Computed values

NbTi$_{2}$VSi$_{4}$ (Pmmm, orthorhombic) by GGA-PBEsol -> atomic volume 14.2 Å³/atom
ordered Si$_{0.5}$Ge$_{0.25}$Sn$_{0.25}$ (P3m1, trigonal) by PET-OMat-S (machine-learned potential) -> atomic volume 24.7 Å³/atom
TiMo$_{3}$Ge$_{8}$ (Pm, monoclinic), -3% uniaxial strain along [100] by PET-OMAD-S (machine-learned potential) -> atomic volume 15.4 Å³/atom
BaSrTa$_{2}$O$_{6}$ (P4/mmm, tetragonal), +1.6% uniaxial strain along [100] by PET-MAD-S 1.6 (machine-learned potential) -> atomic volume 13.5 Å³/atom
α-PbO (P4/nmm) by rev-vdW-DF2 -> atomic volume 20.5 Å³/atom; vs experimental value: volume 19.67 Å³/atom (182 K, diffraction)
AuScO$_{2}$ (R$\bar{3}$m, rhombohedral) by PW91 -> atomic volume 14.1 Å³/atom
Pt$_{2}$Hg$_{2}$O$_{7}$ (Fd$\bar{3}$m, cubic), +1% uniaxial strain along [001] by GGA-PBE -> atomic volume 12.6 Å³/atom
Cd$_{3}$N (P6$_{3}$22, hexagonal) by GGA-PBE -> atomic volume 19.0 Å³/atom
bcc Au by GGA-PBEsol -> atomic volume 17.0 Å³/atom; vs experimental value: Au (Fm-3m): volume 16.88 Å³/atom (293 K, diffraction)
TiMo3S4Se4 (Pmm2), +3% biaxial strain in the (010) plane by LDA -> atomic volume 19.2 Å³/atom
NiSi2 (Fm-3m) by r²SCAN -> atomic volume 13.0 Å³/atom; vs experimental value: volume 13.17 Å³/atom (diffraction)
Al$_{2}$B$_{3}$N$_{5}$ (C2, monoclinic), -3% biaxial strain in the (001) plane by PET-OMAD-S (machine-learned potential) -> atomic volume 7.2 Å³/atom
BaCaMgTeO6 (F-43m) by GGA-PBEsol -> atomic volume 12.6 Å³/atom
ordered In$_{0.25}$Al$_{0.75}$As (R3m, rhombohedral), +1.6% biaxial strain in the (0001) plane by SevenNet-l3i5 (machine-learned potential) -> atomic volume 25.7 Å³/atom
B11 ZrAg (P4/nmm), -1% biaxial strain in the (100) plane by LDA -> atomic volume 18.7 Å³/atom; vs experimental value: unstrained ZrAg (P4/nmm): volume 19.85 Å³/atom (diffraction)
FeSi-type PtAl by MEAM (force field) -> atomic volume 14.5 Å³/atom
HfMoCN (Pm), +1.5% biaxial strain in the (001) plane by GGA-PBEsol -> atomic volume 11.9 Å³/atom
ordered Sc$_{0.25}$Al$_{0.75}$N (P3m1, trigonal) by PET-OMAD-S (machine-learned potential) -> atomic volume 11.4 Å³/atom
Al$_{4}$NPAs$_{2}$ (Cm, monoclinic) by r²SCAN -> atomic volume 18.5 Å³/atom
LaBiAl2O6 (Imm2) by MACE-MPA-0 (machine-learned potential) -> atomic volume 11.4 Å³/atom
moncheite (PtTe$_{2}$) by WC -> atomic volume 24.4 Å³/atom; vs experimental value: volume 24.43 Å³/atom (diffraction)
BaV$_{3}$Mn$_{4}$O$_{12}$ (P1, triclinic) by PBE+U -> atomic volume 11.6 Å³/atom
cubic LaTiO$_{3}$ (Pm$\bar{3}$m, cubic), -2.4% biaxial strain in the (001) plane by PET-MAD-S 1.6 (machine-learned potential) -> atomic volume 11.7 Å³/atom; vs experimental value: unstrained LaTiO3 (Pm-3m): volume 12.05 Å³/atom (diffraction)
ZrTiN2 (C2/m) by GGA-PBE -> atomic volume 11.0 Å³/atom